First-principles data

mBJ predicts that MgO in Fm-3m has a calculated largest spacing between adjacent energy levels near the Fermi level of 6.821 eV and a calculated energy gap between occupied and unoccupied states of 6.821 eV. As measured, it has a band gap of 7.83 eV (rock salt). rVV10 predicts that a neutral Pt vacancy in TiPtS2Se2 in Pm (24-atom cell) has a calculated largest spacing between adjacent energy levels near the Fermi level of 0.446 eV and a calculated energy gap between occupied and unoccupied states of 0.446 eV. LDA gives Cu₂CdSnSTe₃ in Cm a calculated largest spacing between adjacent energy levels near the Fermi level of 0.286 eV and a calculated energy gap between occupied and unoccupied states of 0.000 eV. HSE12 gives Mg2SiO4 in P-3m1 a calculated largest spacing between adjacent energy levels near the Fermi level of 7.228 eV and a calculated energy gap between occupied and unoccupied states of 7.228 eV. Measurements on Mg2SiO4 (forsterite, Pnma) find a band gap of 8.7 eV (300 K, normal-incidence specular reflectance).